First-principles data

Co3AgPd2Sb6 (R-3) | r2SCAN+rVV10 | density of states within about 0.4 eV of the Fermi level: 0.581 states/eV per atom | energy of mixing from CoPdSb2 and CoAgSb2 in the P-3m1 structure: 8.476 meV/atom
cubic InAgPdHf (F-43m) | r²SCAN | density of states within about 0.2 eV of the Fermi level: 0.361 states/eV per atom | mean Fermi velocity: 5.716 10⁵ m/s
(010) orthorhombic TiHf4C2N3 surface (Immm), 9.0 Å film | r²SCAN | mean distance to the nearest neighbour: 2.169 Å | distance between the film's outermost nuclei: 6.927 Å | shortest distance between two atoms: 1.980 Å
In2GeSTe2 (P3m1), (11-20) surface, 4.1 Å film | HSE | theoretical band gap: 1.20 eV
trigonal SnHf2S5Te (P3m1), neutral Hf vacancy (3-fold site), 36-atom cell | rev-vdW-DF2 | density of states within about 0.4 eV of the Fermi level: 0.163 states/eV per atom
fcc Ni | GGA-PBEsol | density of states within about 0.4 eV of the Fermi level: 1.522 states/eV per atom | spin polarisation near the Fermi level: -65.23 % | largest spin moment on one atom: 0.616 μB [experiment: ordered moment = 0.6 μB (for Ni, reduced to saturation at 0 K)]
TaW4MoN6 (P3m1), neutral W vacancy (site 4 of 4), 48-atom cell, from the pure elements | HSE (remark: doubtful: it includes the strain energy of another functional's geometry) | formation energy: 0.40 eV
HfNbCSn (P-3m1) | HSE | theoretical band gap: 0.00 eV
WSSe, Sb on the W site (next to 4 S and 2 Se) in a sheet, 25% Sb | vdW-DF-cx | work function: 5.39 eV
MgZn5S3Se3 (Cm), neutral S vacancy (next to 4 Zn), 36-atom cell, from the pure elements | r2SCAN+SOC (remark: doubtful: it includes the strain energy of another functional's geometry) | formation energy: 4.20 eV
monoclinic Sc2Y2BBr5 (C2/m) | r²SCAN | density of states within about 0.4 eV of the Fermi level: 0.387 states/eV per atom
triclinic Sn3Se2S4 (P-1) | rev-vdW-DF2 | theoretical band gap: 0.78 eV